Computed values

Task: estimate the DFT (PBE) result for L12 MnNi3(111) surface [No. 221] (8.2 Å film).
Answer: net moment 1.33 μB/atom

Q: What does PET-OMat-S+D3(BJ) (machine-learned potential) give for Sn2SSe3 [Pc] (remark: without LO-TO splitting)?
A: The top optical phonon is 288 cm-1.

Q: What does DFT-LDA give for rhombohedral Sn3Ge5 (tin germanide) [No. 146]?
A: The density of states within about 0.4 eV of the Fermi level is 0.335 states/eV per atom.

Q: What does rSCAN give for orthorhombic InAlN2 (indium aluminum nitride) [No. 31]?
A: The calculated band gap is 1.51 eV.
Measurements on Al0.5In0.5N (alloy, wurtzite, P63mc) find an optical gap of 2.56 eV (film, sputtered on sapphire, degenerate n-type 10^20-10^21 cm-3, Burstein-Moss shifted).

Q: What does rev-vdW-DF2 give for a 2D sheet of tetragonal Ta2Te (tantalum telluride) [No. 129] (1 layer)?
A: The energy of formation is -0.13 eV/atom.

Task: estimate the DFT (PBEsol) result for tetragonal Nb-Cr-Fe compound Nb2CrFe(110) surface [No. 123] (8.6 Å film).
Answer: surface energy 2.71 J/m2

Q: What does PBEsol+D3(BJ) give for the (101) surface of NaInTe2 [I4/mcm] (5.4 Å film) (remark: doubtful: it includes the strain energy of another functional's geometry)?
A: The surface energy is 0.51 J/m2.

Q: What does PET-MAD-S 1.6 (machine-learned potential) give for rhombohedral Zr2CN(10-10) surface [No. 166] (3.8 Å film)?
A: The surface energy is 2.79 J/m2.

Task: estimate the DFT (PBEsol) result for a neutral Sn vacancy (next to 6 Te) in Sn3SeTe2 [P-3m1] (24-atom cell).
Answer: mean outward shift of the defect site's first shell of neighbours -0.063 Å and largest shift of a host atom 0.198 Å

Task: estimate the hybrid DFT (HSE06) result for a (0001) film of Te (about 8 Å thick, with Se for the outermost Te).
Answer: calculated band gap 0.00 eV

Task: estimate the DFT (PBEsol) result for monoclinic Pb3Se2Te(010) surface [No. 11] (4.4 Å film) (remark: doubtful).
Answer: calculated smallest direct gap 1.397 eV

Q: What does DFT (r2SCAN) give for a neutral V_O center (site 2 of 4) in orthorhombic Mg2CdZnO4 (magnesium cadmium zinc oxide) [No. 25] (32-atom cell, from the pure elements)?
A: The defect formation energy is 5.48 eV.

Q: What does DFT (PBEsol) give for trigonal Sn3STe2 [No. 164] (remark: doubtful: the k-points may have missed a band edge, or a crossing of bands)?
A: The calculated gap between filled and empty levels is 0.036 eV.

Task: estimate the PBE+D3(BJ) result for trigonal Ge2SiC(11-20) surface [No. 156] (7.2 Å film).
Answer: electron affinity 4.49 eV

Task: estimate the revPBE result for monoclinic CaY2Te4 (calcium yttrium telluride) [No. 10].
Answer: calculated band gap 0.55 eV

Q: What does DFT-LDA give for tetragonal Y-V-Al compound YVAl6(100) surface [No. 107] (8.0 Å film)?
A: The density of states within about 0.2 eV of the Fermi level is 0.585 states/eV per atom.

Task: estimate the PET-OMAD-S (machine-learned potential) result for rhombohedral CdZn4Se5 (cadmium zinc selenide) [No. 160].
Answer: energy of formation -0.64 eV/atom

Q: What does DFT (PBEsol) give for a P_Sb center (7-fold site) in cubic trimolybdenum heptaantimonide [No. 229] (1 in 28)?
A: The lattice constant a is 9.503 Å, the mean distance from the doped site to its 7 nearest neighbours is 2.795 Å and the change in volume per atom is -1.206 %.

Q: What does DFT (PBEsol) give for cubic aluminium [No. 225]?
A: The density of states within about 0.4 eV of the Fermi level is 0.407 states/eV per atom, the Drude plasma energy (mean over directions) is 12.48 eV and the resistivity times mean free path, ρλ (mean over directions) is 5.007 10⁻¹⁶ Ω m².
Experimentally, it has a plasma energy of 15 eV and a product of resistivity and mean free path of 7.6 10⁻¹⁶ Ω m² (single crystal, by Fuchs' model, residual resistivity against thickness).

Task: estimate the DFT (PBE) result for tetragonal zirconium oxide(101) surface [No. 137] (8.8 Å film).
Answer: ionization energy 6.76 eV

Q: What does DFT (PBEsol) give for a Ti_In center in rhombohedral ScInO3 (scandium indium oxide) [No. 161] (1 in 8) (remark: doubtful)?
A: The net spin moment of the cell is 0.482 μB and the largest spin moment on one atom is 0.335 μB.

Q: What does DFT (PBEsol) give for In2Ga2P3Sb [Amm2]?
A: The lattice constant a is 4.120 Å, the lattice constant b is 8.193 Å and the lattice constant c is 11.73 Å.

Task: estimate the PET-OMat-S (machine-learned potential) result for orthorhombic TiNiSi2 (titanium nickel silicide) [No. 59] (remark: without LO-TO splitting).
Answer: top optical phonon 408 cm-1

Q: What does PW91 give for tetragonal tungsten silicide(001) surface (15.7 Å film) (remark: doubtful: it includes the strain energy of another functional's geometry)?
A: The surface energy is 2.43 J/m2.